crystal; space group; system; theory; remark; top optical phonon [cm⁻¹]; experiment
CdS; P42/mnm; -; r²SCAN; without LO-TO splitting; 315; CdS (F-43m): highest zone-centre phonon 246 cm⁻¹ (film, 4.1 nm, 100 K, in situ resonant Raman)
Bi2LaO4Br; P4/mmm, #123; -; HSE06; without LO-TO splitting; 524; -
B3GaAs4; P3m1, #156; constrained to the B3GaP4 lattice; PBEsol; without LO-TO splitting; 782; -
Mg6SSe2Te3; Pm; +2.4% biaxial strain in the (100) plane; r²SCAN; without LO-TO splitting; 317; -
Mo2C; R-3m, #166; -; HSE06; without LO-TO splitting; 664; -
Ga4Mo2Ti5Hf; C2/m, #12; -; r²SCAN; without LO-TO splitting; 306; -
TiRhPdAg; Pmmm; -; r²SCAN; without LO-TO splitting; 234; -
SnCd2Mg; P4/mmm, #123; -; BEEF-vdW; without LO-TO splitting; 176; -
PtRbCsH2; R3m, #160; -; PBEsol; without LO-TO splitting; 2027; -
Sc2TiZn; P4/mmm; -; r²SCAN; without LO-TO splitting; 224; -
CoIrRuNb; Pmmm, #47; biaxially strained by -0.8% in the (001) plane; MACE-MPA-0 (machine-learned potential); without LO-TO splitting; 205; -
CuAgSi; P-6m2, #187; -; HSE06; without LO-TO splitting; 251; -